DFT results

OsLi4H6 (R-3c), Re(Os) center, site fraction 1/4 by r2SCAN (remark: doubtful) -> maximum atom-resolved spin moment 0.404 μB
MnSb2O6 (P-31m) by PBEsol+SOC -> maximum atom-resolved spin moment 4.507 μB, largest magnitude of the atomic orbital moment μ_L 0.001 μB [expt.: MnSb2O6 (P321): ordered moment 4.12 μB (for Mn, 6 K, neutron powder diffraction)]
CrInS3 (Cmc2_1), two-dimensional (2D) nanosheet, 2 layers thick by LDA -> maximum atom-resolved spin moment 3.249 μB
MnBaCO3F2 (P6_3/m) by PBEsol -> maximum atom-resolved spin moment 4.197 μB
Cs6Li9SBr14 (Cm) by PBEsol -> maximum atom-resolved spin moment 0.503 μB
CoO8Cl2, sheet by r2SCAN+rVV10 -> maximum atom-resolved spin moment 2.659 μB
Cs2HfF4Cl2 (C2/m), neutral Cl vacancy, 36-atom cell by HSE06 (remark: doubtful: differences from other cells or methods may come from unequal k-meshes, smearings or other settings) -> maximum atom-resolved spin moment 0.131 μB
NiSiO3 (C2/c), (001) face, film 4.9 angstroms in thickness by optB88-vdW -> maximum atom-resolved spin moment 1.637 μB
BaTaRhO6 (P312) by PBEsol -> maximum atom-resolved spin moment 0.937 μB
NiSr2O3Cl, (100)-oriented film, thickness ~8 Å, Mn replacing the outermost Ni atoms by LDA -> maximum atom-resolved spin moment 3.022 μB
V2NiO6 (Amm2), (010) face, film 10.7 angstroms in thickness by r2SCAN+rVV10 -> maximum atom-resolved spin moment 1.635 μB
Ni3CdCs4F12 (R-3m) by PBEsol -> maximum atom-resolved spin moment 1.654 μB
CuGeO3 (P2_1/c), (010) face, film 6.8 angstroms in thickness by r2SCAN -> maximum atom-resolved spin moment 0.652 μB
Cu2NiCo3 (P-6m2), (11-20) face, film 6.2 angstroms in thickness by HSE06 (remark: doubtful: the run may have ended in a false, metastable or unconverged electronic or spin state) -> maximum atom-resolved spin moment 2.118 μB
Cr4GeSe8 (R-3m) by HSE06 -> maximum atom-resolved spin moment 3.172 μB
S4O15I2 (P1), Se(I) center (site 1 of 2), dopant: Se, 25% by rVV10 (remark: doubtful: two programs disagree under rVV10) -> maximum atom-resolved spin moment 0.259 μB
PtIrBaO6 (P312), (11-20) face, film 10.6 angstroms in thickness by optB88-vdW -> maximum atom-resolved spin moment 0.722 μB
Ba4OBr6 (P6_3mc), Y(Ba) center (10-fold site), site fraction 1/16 by PBEsol (remark: doubtful: two programs disagree under PBEsol) -> maximum atom-resolved spin moment 0.110 μB
InMn2GaO6 (R3) by r2SCAN+rVV10 -> maximum atom-resolved spin moment 4.097 μB
SnVHfS6 (Cm) by LDA -> maximum atom-resolved spin moment 0.897 μB
Cr2Mg2O7, (110)-oriented film, ≈15-Å-thick layer, indices in the ordered crystal's lattice basis by r2SCAN -> maximum atom-resolved spin moment 1.474 μB
Cs2NaTiF6 (Fm-3m), (110) surface, 9.3 Å film by HSE06 -> maximum atom-resolved spin moment 0.774 μB
FeSrO2Cl (C2/m) by r2SCAN (remark: not the ground state) -> maximum atom-resolved spin moment 3.922 μB
Fe3YBa2O8 (P4/mmm) by HSE06 (remark: not the ground state) -> maximum atom-resolved spin moment 4.124 μB [expt.: ordered moment 3.8 μB (for Fe, 10 K, neutron diffraction)]